{"compound": "ordered Mg0.5Zn0.5Te", "space_group": "P-4m2, #115", "method": "r²SCAN", "powder SHG coefficient [pm/V]": 21.0, "maximum SHG coefficient d for parallel pump and harmonic polarizations [pm/V]": 28.7, "Miller δ [pm/V]": 0.145}
{"compound": "Al6CrO16Sr4", "space_group": "I-4m2, #119", "method": "r²SCAN", "powder SHG coefficient [pm/V]": 0.73, "maximum SHG coefficient d for parallel pump and harmonic polarizations [pm/V]": 1.00, "Miller δ [pm/V]": 0.167}
{"compound": "Ag2BeS4Sn", "space_group": "I-4, #82", "method": "r²SCAN", "powder SHG coefficient [pm/V]": 36.5, "maximum SHG coefficient d for parallel pump and harmonic polarizations [pm/V]": 49.9, "Miller δ [pm/V]": 0.201}
{"compound": "MoS4Se2W2", "space_group": "P3m1, #156", "method": "r²SCAN", "powder SHG coefficient [pm/V]": 3.03, "maximum SHG coefficient d for parallel pump and harmonic polarizations [pm/V]": 4.47, "Miller δ [pm/V]": 0.003}
{"compound": "MgS (magnesium sulfide)", "space_group": "R3m, #160", "method": "r²SCAN", "powder SHG coefficient [pm/V]": 0.65, "maximum SHG coefficient d for parallel pump and harmonic polarizations [pm/V]": 0.89, "Miller δ [pm/V]": 0.031}
{"compound": "Ge3N4 (germanium nitride)", "space_group": "I-43d, #220", "method": "r²SCAN", "powder SHG coefficient [pm/V]": 5.98, "maximum SHG coefficient d for parallel pump and harmonic polarizations [pm/V]": 8.17, "real part of the refractive index": 2.303, "Miller δ [pm/V]": 0.075, "expt.": "Ge3N4 (Fd-3m): refractive index = 2.4 (Brillouin scattering combined with laser ultrasonics)"}